Computed values

| Formula | Space group | expt. | Functional | Remark | Result |
|---|---|---|---|---|---|
| cubic Li2PdIn intermetallic | F-43m | - | RPBE | not checked against measurements | electron-phonon coupling strength λ 0.401; transport electron-phonon coupling constant λtr 0.404; Allen-Dynes logarithmic average phonon frequency 10.3 meV |
| Heusler MgNi2In | Fm-3m | - | PBEsol | not checked against measurements | electron-phonon coupling strength λ 0.242; transport electron-phonon coupling constant λtr 0.263; Allen-Dynes logarithmic average phonon frequency 12.0 meV |
| MnP-type nickel monosilicide | - | - | PBEsol | not checked against measurements | electron-phonon coupling strength λ 0.210; a-axis transport EPC constant 0.262; λtr (∥ b) 0.260; λtr along the c axis 0.204; Allen-Dynes logarithmic average phonon frequency 23.9 meV |
| trigonal Ni2In3 intermetallic | P-3m1 | - | PBEsol | not checked against measurements | electron-phonon coupling strength λ 0.159; a-axis transport EPC constant 0.173; λtr along the c axis 0.157; Allen-Dynes logarithmic average phonon frequency 14.3 meV |
| rock-salt yttrium monosulphide | Fm-3m | - | r2SCAN | not checked against measurements | electron-phonon coupling strength λ 0.712; transport electron-phonon coupling constant λtr 1.01; Allen-Dynes logarithmic average phonon frequency 14.6 meV |
| YCo2B2 | I4/mmm | - | r2SCAN + SOC | not checked against measurements | electron-phonon coupling strength λ 0.231; a-axis transport EPC constant 0.231; λtr along the c axis 0.257; Allen-Dynes logarithmic average phonon frequency 32.4 meV |
| MgZn2-type LuOs2 | - | electron–phonon coupling constant 0.59 (hexagonal Laves C14, MgZn2-type, by McMillan's formula, heat capacity with McMillan inversion) | r2SCAN | not checked against measurements | electron-phonon coupling strength λ 1.22; a-axis transport EPC constant 1.19; λtr along the c axis 1.17; Allen-Dynes logarithmic average phonon frequency 11.3 meV |
| tetragonal Pd5ZnP (palladium zinc phosphide) | P4/mmm | - | PBEsol | not checked against measurements | electron-phonon coupling strength λ 0.245; a-axis transport EPC constant 0.252; λtr along the c axis 0.267; Allen-Dynes logarithmic average phonon frequency 12.3 meV |